Simulation summary

Pt4AuSn [P2_1/m, #11] by DFT-HSE06 → density of states within about 0.4 eV of the Fermi energy 0.367 states/eV per atom
W2Rh3Co3 [P-6m2, #187], neutral H_i, 24-atom supercell by DFT-HSE06 → density of states within about 0.4 eV of the Fermi energy 0.317 states/eV per atom, spin polarization near the Fermi level 9.81 %, total spin moment ms of the cell 13.25 Bohr magnetons, largest atomic spin magnetic moment 1.847 Bohr magnetons
NbAu2 [P6/mmm], Sn substituting for Au, 1 in 18 by HISS → density of states within about 0.4 eV of the Fermi energy 0.356 states/eV per atom
In5GeS4 [I4/m] by DFT-r2SCAN → density of states within about 0.4 eV of the Fermi energy 0.236 states/eV per atom
Y2Pd9Te [P4/mmm, #123], Zr_Y, 1/4 substitution by DFT-HSE06 → density of states within about 0.4 eV of the Fermi energy 0.324 states/eV per atom
RuNiCu4Al6 [P4mm], neutral Al vacancy (site 6 of 6), 48-atom cell by DFT-r2SCAN → density of states within about 0.4 eV of the Fermi energy 0.282 states/eV per atom
L10 CoPt by optB88-vdW → density of states within about 0.4 eV of the Fermi energy 1.219 states/eV per atom, spin polarization near the Fermi level -55.00 %, largest atomic spin magnetic moment 1.820 Bohr magnetons; vs lab value: ordered moment = 1.7 μB (for Co, on a powder)
InAl5 [P4/mmm] by DFT-HSE06 → density of states within about 0.4 eV of the Fermi energy 0.393 states/eV per atom
SrNiCuZn [R3m, #160] by DFT-HSE06 → density of states within about 0.4 eV of the Fermi energy 0.373 states/eV per atom
Hf3Ti5N8 [R-3m, #166] by WC → density of states within about 0.4 eV of the Fermi energy 0.386 states/eV per atom
Ge8Si5C3 [Cm, #8], P_Si (site 1 of 5), 1/15 substitution by HISS → density of states within about 0.4 eV of the Fermi energy 0.099 states/eV per atom
La2AuIn8 [P4/mmm, #123], Pt_Au, 1/4 substitution by DFT-HSE06 → density of states within about 0.4 eV of the Fermi energy 0.361 states/eV per atom
RuAl5 [I4/mcm, #140] by r²SCAN+D3(BJ)-ATM → density of states within about 0.4 eV of the Fermi energy 0.419 states/eV per atom
WAl5 [P6_322, #182], Zn_W, 1/8 substitution by rev-vdW-DF2 → density of states within about 0.4 eV of the Fermi energy 0.260 states/eV per atom
α-NbPd3 by DFT-HSE06 → density of states within about 0.4 eV of the Fermi energy 0.354 states/eV per atom
Mg2La3Ag [C2/m, #12] by DFT-PBEsol → density of states within about 0.4 eV of the Fermi energy 1.026 states/eV per atom
La6RhSn2 [P31m], neutral La vacancy (12-fold site), 27-atom cell by DFT-PBEsol → density of states within about 0.4 eV of the Fermi energy 1.177 states/eV per atom
FeCo3Al2 [P4/mmm, #123], Ir_Co (8-fold site), 1/12 substitution by AM05 (remark: doubtful: the average over energy may be far from the value at the Fermi level itself, and can even change the other way) → density of states within about 0.4 eV of the Fermi energy 0.512 states/eV per atom, spin polarization near the Fermi level -19.43 %
TaNbCo [Fmmm, #69], Ir_Co, 1/12 substitution by DFT-r2SCAN → density of states within about 0.4 eV of the Fermi energy 0.899 states/eV per atom
Ba3LaFe2O9 [P-3m1, #164] by DFT-r2SCAN → density of states within about 0.4 eV of the Fermi energy 0.146 states/eV per atom, spin polarization near the Fermi level 86.67 %, largest atomic spin magnetic moment 2.989 Bohr magnetons
BaRuO3 [P63mc] by DFT-r2SCAN → density of states within about 0.4 eV of the Fermi energy 0.579 states/eV per atom
MoPt9Cu2 [P4/mmm, #123] by OFR2 → density of states within about 0.4 eV of the Fermi energy 0.983 states/eV per atom
Hf5Si4 [P63/mcm] by GAM → density of states within about 0.4 eV of the Fermi energy 0.434 states/eV per atom
Sn2GeSi [P63mc] by HSE12s → density of states within about 0.4 eV of the Fermi energy 0.154 states/eV per atom
Ti6IrPd [Pm-3, #200], Co_Ir, 1/4 substitution by HISS → density of states within about 0.4 eV of the Fermi energy 0.852 states/eV per atom
Ca2Ni3CuSi2 [P3m1, #156], neutral N_i, 32-atom supercell by r²SCAN+rVV10 → density of states within about 0.4 eV of the Fermi energy 0.459 states/eV per atom
Ti10Al3Sb3 [P-62m] by DFT-HSE06 → density of states within about 0.4 eV of the Fermi energy 0.496 states/eV per atom
ZrIrSn [P-62c, #190] by optB88-vdW → density of states within about 0.4 eV of the Fermi energy 0.383 states/eV per atom
FeCoNi3 [P3m1, #156], Ga_Ni (site 6 of 6), doped with 5.56% gallium by DFT-r2SCAN → density of states within about 0.4 eV of the Fermi energy 0.924 states/eV per atom, spin polarization near the Fermi level -68.38 %, total spin moment ms of the cell 38.15 Bohr magnetons, largest atomic spin magnetic moment 2.757 Bohr magnetons
ZrTi7C4 [Pm], neutral C vacancy (site 1 of 3), 36-atom cell by DFT-PBEsol → density of states within about 0.4 eV of the Fermi energy 0.709 states/eV per atom
WMoO4 [C2/m, #12] by DFT-r2SCAN → density of states within about 0.4 eV of the Fermi energy 0.202 states/eV per atom
Ca2Pd6Ga [C2/m, #12], Cu_Pd (11-fold site), 1/24 substitution by HSEsol → density of states within about 0.4 eV of the Fermi energy 0.260 states/eV per atom